DFT results

Q: What does PBEsol on HSE06 bands with spin–orbit coupling give for the potassium magnesium hydride KMgH3 (Pm-3m) (-0.75% uniaxial strain along [111])?
A: The isotropically averaged electron mobility μe at room temperature is 929.4 cm²/Vs, the longitudinal electron mobility (parallel to stress, 300 K) is 943.1 cm²/Vs, the mean transverse electron mobility (⊥ to the loading axis, 300 K) is 922.5 cm²/Vs, the hole mobility μh at room temperature (averaged over directions) is 213.5 cm²/Vs, the longitudinal hole mobility μh (along the stress, T = 300 K) is 216.7 cm²/Vs and the average hole mobility perpendicular to the stress at room temperature is 211.9 cm²/Vs.

Experiment gives unstrained ZnTe (sphalerite, F-43m) an electron mobility of 340 cm²/(V s) (298 K). Experiment gives unstrained ZnTe (zinc blende, F-43m) a hole mobility of 100 cm²/(V s) (approximate).
Task: estimate the PBEsol on HSE06 bands with spin–orbit coupling result for cubic ZnTe (+1.5% biaxial strain in the (001) plane).
Answer: isotropically averaged electron mobility μe at room temperature 1390 cm²/Vs, 300 K electron mobility averaged within the strain plane 1386 cm²/Vs, mobility of electrons along the normal to the strained plane at room temperature 1399 cm²/Vs, hole mobility μh at room temperature (averaged over directions) 207.2 cm²/Vs, μh (strain-plane average, 300 K) 178.2 cm²/Vs and 300 K hole mobility in the direction normal to the strained plane 265.2 cm²/Vs

Q: What does PBEsol on HSE06 bands with spin–orbit coupling give for Ca3BN3 (P4/mmm) (-1.2% biaxial strain in the (001) plane)?
A: The isotropically averaged electron mobility μe at room temperature is 115.7 cm²/Vs, the 300 K electron mobility averaged within the strain plane is 103.7 cm²/Vs and the mobility of electrons along the normal to the strained plane at room temperature is 139.6 cm²/Vs.

Experimentally, AgInO2 (delafossite, R-3m) has an electron mobility of 1.4 cm²/(V s) (film, 3.3e+20 carriers per cm³, 298 K, Hall mobility, n-type, Sn doped) and an electron mobility of 1.4 cm²/(V s) (film, 3.3e+20 carriers per cm³, 298 K, Hall mobility, Sn-doped, degenerate n-type).
Q: What does PBEsol on HSE06 bands with spin–orbit coupling give for delafossite AgInO2 (R-3m) (at 4 GPa)?
A: The isotropically averaged electron mobility μe at room temperature is 326.8 cm²/Vs, the electron mobility in the ab plane at room temperature is 283.2 cm²/Vs, the 300 K electron mobility along the crystallographic c-axis is 413.9 cm²/Vs, the hole mobility μh at room temperature (averaged over directions) is 22.02 cm²/Vs, the μh (⊥ c, 300 K) is 23.69 cm²/Vs and the μh (∥ c, 300 K) is 18.67 cm²/Vs.

In the lab, ZnO (wurtzite, P63mc) shows an electron mobility of 200 cm²/(V s) (bulk).
Q: What does PBEsol on HSE06 bands with spin–orbit coupling give for the zinc oxide ZnO (F-43m)?
A: The isotropically averaged electron mobility μe at room temperature is 308.6 cm²/Vs.

In the lab, BP (F-43m) shows a hole mobility of 500 cm²/(V s) (1e+18 carriers per cm³, 295 K). In the lab, BP (zincblende, F-43m) at ambient pressure shows an electron mobility of 120 cm²/(V s).
Q: What does PBEsol on HSE06 bands with spin–orbit coupling give for zinc-blende BP (F-43m) (at 20 GPa)?
A: The isotropically averaged electron mobility μe at room temperature is 1093 cm²/Vs and the hole mobility μh at room temperature (averaged over directions) is 839.6 cm²/Vs.

In the lab, CdSe (F-43m) shows an electron mobility of 500 cm²/(V s) (β, single crystal, 300 K, largest measured, nearly pure) and a hole mobility of 10 cm²/(V s) (zincblende, intrinsic).
Q: What does PBEsol on HSE06 bands with spin–orbit coupling give for zinc-blende CdSe (F-43m)?
A: The isotropically averaged electron mobility μe at room temperature is 750.2 cm²/Vs and the hole mobility μh at room temperature (averaged over directions) is 50.62 cm²/Vs.

Q: What does PBEsol on HSE06 bands with spin–orbit coupling give for zinc-blende BeSe (F-43m)?
A: The isotropically averaged electron mobility μe at room temperature is 563.1 cm²/Vs, the 300 K electron mobility averaged within the strain plane is 563.1 cm²/Vs, the mobility of electrons along the normal to the strained plane at room temperature is 563.1 cm²/Vs, the hole mobility μh at room temperature (averaged over directions) is 279.9 cm²/Vs, the μh (strain-plane average, 300 K) is 279.9 cm²/Vs and the 300 K hole mobility in the direction normal to the strained plane is 279.9 cm²/Vs.

Experiment gives SiC (4-layer polytype, P63mc) an electron mobility of 900 cm²/(V s) (300 K, handbook's upper value for pure samples). Experiment gives SiC (4H) a hole mobility of 120 cm²/(V s) (300 K, bulk). Experiment gives SiC (4H, P63mc) an electron mobility of 1000 cm²/(V s) (in the basal plane) and an electron mobility of 0.1 m²/(V s), or 1000 cm²/(V s) (along c).
Q: What does PBEsol on HSE06 bands with spin–orbit coupling give for SiC (P3m1)?
A: The isotropically averaged electron mobility μe at room temperature is 736.1 cm²/Vs, the electron mobility in the ab plane at room temperature is 601.0 cm²/Vs, the 300 K electron mobility along the crystallographic c-axis is 1006 cm²/Vs, the 300 K electron mobility averaged within the strain plane is 601.0 cm²/Vs, the mobility of electrons along the normal to the strained plane at room temperature is 1006 cm²/Vs and the hole mobility μh at room temperature (averaged over directions) is 116.5 cm²/Vs.

Q: What does PBEsol on HSE06 bands with spin–orbit coupling give for ScInAlN3 (P3m1) (+2% uniaxial strain along [0001])?
A: The isotropically averaged electron mobility μe at room temperature is 181.7 cm²/Vs, the longitudinal electron mobility (parallel to stress, 300 K) is 176.8 cm²/Vs, the mean transverse electron mobility (⊥ to the loading axis, 300 K) is 184.1 cm²/Vs, the hole mobility μh at room temperature (averaged over directions) is 57.33 cm²/Vs, the longitudinal hole mobility μh (along the stress, T = 300 K) is 39.93 cm²/Vs and the average hole mobility perpendicular to the stress at room temperature is 66.02 cm²/Vs.

Q: What does PBEsol on HSE06 bands with spin–orbit coupling give for AlBN2 (R3m) (-1.5% biaxial strain in the (0001) plane)?
A: The isotropically averaged electron mobility μe at room temperature is 273.6 cm²/Vs, the 300 K electron mobility averaged within the strain plane is 236.8 cm²/Vs and the mobility of electrons along the normal to the strained plane at room temperature is 347.2 cm²/Vs.

As measured, MgO (Fm-3m) has an electron mobility of 10 cm²/(V s).
Task: estimate the PBEsol on HSE06 bands with spin–orbit coupling result for MgO (Fm-3m).
Answer: isotropically averaged electron mobility μe at room temperature 293.6 cm²/Vs